crystal, space group, method, result, experiment
wurtzite zinc oxide, -, first-order quasi-harmonic phonons in HSE06 (with r2SCAN's k-mesh correction), V(300 K) from first-order QHA with HSE06 12.05 A^3/atom; fraction of the positive contribution to thermal expansion canceled by modes with negative Grüneisen parameters at room temperature (HSE06) 18 %, "volume = 11.90 Å³/atom (293 K, diffraction)"
GaSiPN4, I212121, first-order quasi-harmonic phonons in HSE06 (with r2SCAN's k-mesh correction), "V(300 K) from first-order QHA with HSE06 9.97 A^3/atom; fraction of the positive contribution to thermal expansion canceled by modes with negative Grüneisen parameters at room temperature (HSE06) 3 %; HSE06 a-axis CTE at room temperature 2.0 10⁻⁶/K; b-axis CTE (HSE06, 300 K) 2.1 10⁻⁶/K; axial TEC (1/c)(dc/dT) at room temperature from HSE06 1.6 10⁻⁶/K; minimum linear thermal expansion coefficient over all directions at room temperature (HSE06) 1.6 10⁻⁶/K", -